Simulation summary

compound & space group & expt. & method & ΔHf [eV atom⁻¹] \\
\hline
3R-WSe₂ & - & WSe2 (P63/mmc): formation enthalpy -190 kJ/mol, or -0.64 eV per atom (at 298 K) & r²SCAN+rVV10 & -0.61 \\
tetragonal Ag₂ZnO₂ & P4₁2₁2, no. 92 & - & r²SCAN & -0.73 \\
wurtzite BeSe & - & - & r²SCAN & -0.93 \\
LiZr4S7 & R3m & - & r²SCAN+rVV10 & -1.78 \\